With r2SCAN+rVV10, we obtain for RhBaSi in P4/nmm, No. 129 a formation energy of -0.8 eV per atom.
With r²SCAN, we obtain for Co₂EuP₂ in I4/mmm, No. 139 a formation energy of -0.9 eV per atom.
With r²SCAN, we obtain for Ba₂ClF₃ in P3̄m1, No. 164 a formation energy of -3.9 eV per atom.
Calculations on ReO3-type HfCaF₆ with r²SCAN yield a formation energy of -4.1 eV per atom.
Calculations on La3Tl in Pm-3m with GGA-PBE yield a formation energy of -0.2 eV per atom.
Calculations on Sr2CuNiN2 in Pmmm with r²SCAN yield a formation energy of -0.6 eV per atom.
Calculations on TlAsSe2 in P1 with r²SCAN yield a formation energy of -0.3 eV per atom.
With r²SCAN, we obtain for PdCa₂KH₅ in I4/mcm, No. 140 a formation energy of -0.5 eV per atom.
With r²SCAN, we obtain for PdKGe in P4/nmm, No. 129 a formation energy of -0.4 eV per atom.
Calculations on Li2Ca3S4 in C2/c with r²SCAN yield a formation energy of -2.0 eV per atom.
With r2SCAN+rVV10, we obtain for GaCl in Cmcm, No. 63 a formation energy of -0.8 eV per atom.
Calculations on Ba2CoNbO6 in I4/mmm with r²SCAN yield a formation energy of -2.7 eV per atom.
When Au4Sc (I4/m) is measured, the formation enthalpy is -286.5 kJ/mol (high-temperature direct synthesis calorimetry). Calculations on Au₄Sc in I4/m, No. 87 with r2SCAN+rVV10 yield a formation energy of -0.6 eV per atom.
Calculations on Cu₄BaS₃ in Cmcm, No. 63 with r²SCAN yield a formation energy of -0.8 eV per atom.
With r²SCAN, we obtain for Tl-1201 (CuSr₂TlO₅) in P4/mmm, No. 123 a formation energy of -1.8 eV per atom.
Calculations on Th₂Pt₄B₄C₂H in Cm, No. 8 (nonmagnetic calculation) with r²SCAN yield a formation energy of -0.6 eV per atom.
With r2SCAN+rVV10, we obtain for BeCsBN₂ in P1, No. 1 a formation energy of -1.1 eV per atom.
With r2SCAN+rVV10, we obtain for MnP-type PdGe in Pnma, No. 62 a formation energy of -0.4 eV per atom.
When GaPd2 (Pnma) is measured, the formation enthalpy is -193 kJ/mol (give or take 0.021, by high-temperature direct synthesis calorimetry). With r²SCAN, we obtain for GaPd₂ in Pnma, No. 62 a formation energy of -0.6 eV per atom.
With r²SCAN, we obtain for Ru₂EuP₂ in I4/mmm, No. 139 a formation energy of -1.1 eV per atom.
With r2SCAN+rVV10, we obtain for Be2Al3As3I4 in C2221 a formation energy of -0.6 eV per atom.
Measurements on RuSc (Pm-3m) find a formation enthalpy of -89 kJ/mol (give or take 0.023, by direct synthesis calorimetry). Calculations on CsCl-type RuSc with r²SCAN yield a formation energy of -0.6 eV per atom.
With r2SCAN+rVV10, we obtain for VSrLiS₄ in I4̄, No. 82 a formation energy of -1.5 eV per atom.
Calculations on Cu5Be2In in P4/mmm with r²SCAN yield a formation energy of 0.0 eV per atom.
Calculations on ZnMg₂O₃ in Immm, No. 71 with r²SCAN yield a formation energy of -2.5 eV per atom.
In the lab, GaN (P63mc) shows a formation enthalpy of -37.7 kcal/mol (standard heat of formation extracted from N2 equilibrium pressure curve, equilibrium N2 pressure). Calculations on GaN with r²SCAN yield a formation energy of -0.7 eV per atom.
Calculations on SnPbO₃ in R3̄, No. 148 with r2SCAN+rVV10 yield a formation energy of -1.7 eV per atom.
Calculations on IrRe in Pmma, No. 51 with GGA-PBE yield a formation energy of -0.3 eV per atom.
Calculations on Fe₂PrP₂ in I4/mmm, No. 139 (nonmagnetic calculation) with r²SCAN yield a formation energy of -0.8 eV per atom.
With r²SCAN, we obtain for Sn₂ZnIrLa in P4/nmm, No. 129 a formation energy of -0.6 eV per atom.
As measured, Na2CO3 (C2/m) has a formation enthalpy of -1130.7 kJ/mol (298.15 K). With r²SCAN, we obtain for monoclinic Na₂CO₃ a formation energy of -1.9 eV per atom.
Calculations on ZnLi₂Cl₄ in Fd3̄m, No. 227 with r²SCAN yield a formation energy of -1.8 eV per atom.